wurtzite gallium phosphide (#186); GW (G0W0@PBE); calculated energy band gap 2.04 eV; vs measured: GaP (P63mc): band gap = 2.19 eV (nanostructure, film, 10 K, photoluminescence excitation)
Ti₂HfBaO₇ (#74), at a pressure of 16 GPa; optB88-vdW; calculated energy band gap 2.69 eV
In₂B₄N₃P₃ (#8); PBE+D3(BJ); calculated energy band gap 0.00 eV
ordered CsBaCl₁.₅Br₁.₅ (#25), with the lattice vectors of Cs₂Pb₂Cl₃Br₃; HSE06@PBE; calculated energy band gap 5.41 eV
Y₃LaN₄ (#65), (001) biaxial strain, ε = +2%; r²SCAN0; calculated energy band gap 1.97 eV
2H-tin disulfide (#164), ε_[11̄00] = -2.4%, uniaxial; PBE+D3; calculated energy band gap 1.28 eV; vs measured: unstrained SnS2 (P-3m1): band gap = 2.28 eV (single crystal, 300 K, indirect, XPS and IPES)
HfO₂ (hafnium oxide) (#12); HSE06@PBE; calculated energy band gap 6.80 eV; vs measured: HfO2 (phase not stated): band gap = 6.07 eV
MoLa₂SbSe₂ (#115), at a pressure of 1 GPa; PBE; calculated energy band gap 0.00 eV
Nb₂CO₂, two-dimensional (2D) nanosheet; PBEsol; calculated energy band gap 0.00 eV
cubic SrTiO3 (Pm-3m), -4.5% biaxial strain in the (111) plane, other dimensions held; HSE06; calculated energy band gap 3.41 eV; vs measured: unstrained SrTiO3 (cubic perovskite, Pm-3m): band gap = 3.2 eV
ordered SnS₀.₅Se₁.₅ (#164); PBE+D3(BJ); calculated energy band gap 0.52 eV
KAgO (I4/mmm), +3% shear strain between [110] and [001]; HSE06@PBE; calculated energy band gap 2.97 eV